Simulation summary

| Compound | Space group | System | measured | Functional | Remark | Theoretical E_gap [eV] |
|---|---|---|---|---|---|---|
| HgPb4SeTe4 | I4mm | - | - | DFT-HSE06 | - | 0.00 |
| SrCaIrRh3 | R3m | - | - | DFT-r2SCAN | - | 0.00 |
| Cs2H2SSe | P-1 | P = 1.5 GPa | - | DFT-r2SCAN | - | 3.29 |
| SnMgSi2O6 | R-3 | - | - | DFT-HSE06 | - | 3.58 |
| CdSrO2 | P4/mmm | - | - | vdW-DF2 | - | 0.00 |
| CuSrSeF | P4/nmm | - | CuSrSeF (P4/nmm): band gap 2.8 eV (film, UV-vis-NIR optical transmission) | evGW@r²SCAN | - | 2.87 |
| GeSn3TeSe3 | Immm | - | - | SG4 | - | 0.00 |
| PdFeF6 | R-3 | - | - | DFT-PBEsol | - | 0.00 |
| Ti3Sn2N5 | C2/m | -3% biaxial strain in the (010) plane | - | DFT-HSE06 | - | 0.00 |
| PbFe5 | P4/mmm | antiferromagnetic order between adjacent (110) planes | - | DFT-HSE06 | - | 0.00 |
| Nb15Co | Cmmm | - | - | HSEsol | - | 0.00 |
| In3Rh4Mg | Cmmm | - | - | DFT-PBEsol | - | 0.00 |
| C6H2F4O2 | P21/c | +2% biaxial strain in the (010) plane | - | MS1 | - | 3.46 |
| K2SiBr6 | I4/m | - | - | DFT-PBEsol | - | 1.69 |
| cubic antiperovskite SnBa3O | - | ε_[001] = -1.5%, uniaxial | - | DFT-PBEsol | - | 0.00 |
| Sm2FeGe4 | Amm2 | - | - | PBEsol+DMFT | 4f levels left out | 0.00 |
| Ga3In2P5 | Imm2 | biaxially strained by -1.6% in the (100) plane | Ga0.6In0.4P (alloy, F-43m): optical gap 1.85 eV (continuous film 3-3.5 nm thick on GaP(111), made by In ion implantation and annealing, optical absorption edge extrapolation) | DFT-r2SCAN | - | 1.52 |
| CaAs | P63/mmc | starting prototype: wurtzite | - | MS-PBEl | - | 0.00 |
| PdSr2MgO5 | Immm | - | - | DFT-HSE06 | - | 1.47 |
| VGaS2 | R-3m | - | - | PBEsol+DMFT | - | 0.00 |
| Pt6MnLi5 | Immm | treated as non-magnetic | - | DFT-PBEsol | - | 0.00 |
| Pd4Ta | I4/m | at the lattice parameters of TaNi4 | - | DFT-PBEsol | - | 0.00 |
| Sn3Ge12Pb | P3m1 | - | - | WC | - | 0.00 |
| MgCdCo2Te4 | I-4m2 | - | - | DFT-HSE06 | - | 0.00 |